When VCl3 (R-3) is measured, the formation enthalpy is -581 kJ/mol, or -1.51 eV/atom (298 K). Within r2SCAN+U, vanadium trichloride (Fddd, no. 70) is found to have a heat of formation of -1.5 eV/atom.
Within DFT (r2SCAN), ZrTi2As2 (Pnma, no. 62) is found to have a heat of formation of -1.1 eV/atom.
V2Fe5 (P6/mmm, no. 191) was studied in DFT (PBE), where its heat of formation equals 0.0 eV/atom.
HfCrSi (Pnma, no. 62) was studied in DFT (r2SCAN), where its heat of formation equals -0.6 eV/atom.
Eu2MgH2O2 (I4/mmm, no. 139) was studied in r2SCAN+rVV10, where its heat of formation equals -2.0 eV/atom.
K4ZnCrSe4 (Cmme, no. 67) was studied in DFT (PBE), where its heat of formation equals -0.9 eV/atom.
Hf5N4S4 (P2/m, no. 10) was studied in hybrid DFT (HSE06), where its heat of formation equals -1.8 eV/atom.
Within DFT (r2SCAN), CaTh2NbSn5 (Cmcm, no. 63) is found to have a heat of formation of -0.5 eV/atom.
LaSiP3 (P21) was studied in DFT (r2SCAN), where its heat of formation equals -0.9 eV/atom.
Within hybrid DFT (HSE06), ordered Sr0.2Ca0.8O (I4/m, no. 87) is found to have a heat of formation of -2.9 eV/atom.
LuBiTa2O8 (P2, no. 3) was studied in DFT (r2SCAN), where its heat of formation equals -3.0 eV/atom.
Within r2SCAN+U, CoMoO(PO4) (Imma, no. 74) is found to have a heat of formation of -2.1 eV/atom.
Li2WCl6 (P-1, no. 2) was studied in r2SCAN+U, where its heat of formation equals -1.4 eV/atom.
K4Ba7Te8 (C2/m, no. 12) was studied in r2SCAN+rVV10, where its heat of formation equals -1.7 eV/atom.
Measurements on Mg(OH)Cl (phase not stated) find a formation enthalpy of -2.074 eV/atom (298 K). Within rev-vdW-DF2, Mg(OH)Cl (P21/m) is found to have a heat of formation of -2.0 eV/atom.
Li2V5F12 (R-3, no. 148) was studied in DFT (PBE), where its heat of formation equals -2.5 eV/atom.
Within HSEsol, Ba3GeCl2 (Fddd, no. 70) (NM calculation) is found to have a heat of formation of -1.7 eV/atom.
Li2InGaS4 (Pc, no. 7) was studied in r2SCAN+rVV10, where its heat of formation equals -1.2 eV/atom.
potassium lanthanum sulfide (P-3m1, no. 164) was studied in r2SCAN+rVV10, where its heat of formation equals -2.1 eV/atom.
cubic perovskite AgMgF3 (Pm-3m, no. 221) was studied in r2SCAN+rVV10, where its heat of formation equals -2.8 eV/atom.
Within DFT (PBE), Ce3Ga2 (P42/mnm, no. 136) is found to have a heat of formation of -0.4 eV/atom.
Within DFT (r2SCAN), Li3BiF6 (Pmn21, no. 31) is found to have a heat of formation of -2.9 eV/atom.
Within DFT (PBEsol), LiIrGe (P4/nmm) is found to have a heat of formation of -0.5 eV/atom.
CdB2S6 (P21/c) was studied in DFT (PBE), where its heat of formation equals -0.3 eV/atom.
orthorhombic zinc silicon nitride was studied in DFT (PBE), where its heat of formation equals -0.8 eV/atom.
Within DFT (r2SCAN), CsNaAs2O6 (P1, no. 1) is found to have a heat of formation of -1.6 eV/atom.
MnSn3Se4 (R3) was studied in DFT (r2SCAN), where its heat of formation equals -0.4 eV/atom.
Ag2PbS2 (P-3m1) was studied in hybrid DFT (HSE06), where its heat of formation equals -0.3 eV/atom.
Within HSE06+D3, BaHfI6 (P312, no. 149) is found to have a heat of formation of -1.3 eV/atom.
Within r2SCAN+U, Co5O8 (C2) is found to have a heat of formation of -1.1 eV/atom.
In the lab, KNO3 (Pnma) shows a formation enthalpy of -494.5 kJ/mol (298.15 K, National Bureau of Standards evaluation of thermochemical measurements). phase III nitrate of potash was studied in r2SCAN+rVV10, where its heat of formation equals -1.1 eV/atom.
InHf2O5F (Imm2, no. 44) was studied in hybrid DFT (HSE06), where its heat of formation equals -3.0 eV/atom.